{"formula": "CdBe3SSe3", "sg": "R3m", "xc": "GGA-PBE", "volume [Å³ per atom]": 19.4}
{"formula": "GaSc3C", "sg": "Pm-3m", "xc": "GGA-PBE", "longitudinal speed of sound in a polycrystal [km/s]": 7.364, "transverse speed of sound in a polycrystal [km/s]": 4.646, "elastic Debye temperature [K]": 581.4}
{"formula": "Mo2SSe2Te", "sg": "P2_1/m", "case": "-1.2% (001) biaxial strain", "xc": "PET-OMAD-S+D3(BJ) (machine-learned potential)", "volume [Å³ per atom]": 19.0}
{"formula": "Ca3Mg2", "sg": "P4/mbm", "xc": "GGA-PBE", "density [g/cm³]": 1.610, "mean distance to the nearest neighbour [Å]": 3.342, "lattice constant a [Å]": 8.986, "lattice constant c [Å]": 4.314, "mean distance from the Mg site to its 9 nearest neighbours [Å]": 3.421}
{"formula": "CdSiO3", "sg": "Pmn2_1", "case": "2 GPa", "xc": "r²SCAN", "volume [Å³ per atom]": 12.0, "observed": "CdSiO3 (P21/c) at ambient pressure: volume 12.62 Å³/atom (293 K, diffraction)"}
{"formula": "aluminate sodalite Al6Cd4O12S", "case": "-3% [111] uniaxial strain", "xc": "PET-OMat-S+D3(BJ) (machine-learned potential)", "volume [Å³ per atom]": 15.1}
{"formula": "InGa4As5", "sg": "R3m", "case": "+0.8% uniaxial strain along [1-100]", "xc": "GGA-PBE", "volume [Å³ per atom]": 25.0}
{"formula": "Zr2S3Se", "sg": "P3m1", "xc": "PBE+D3(BJ)", "theoretical band gap [eV]": 0.00}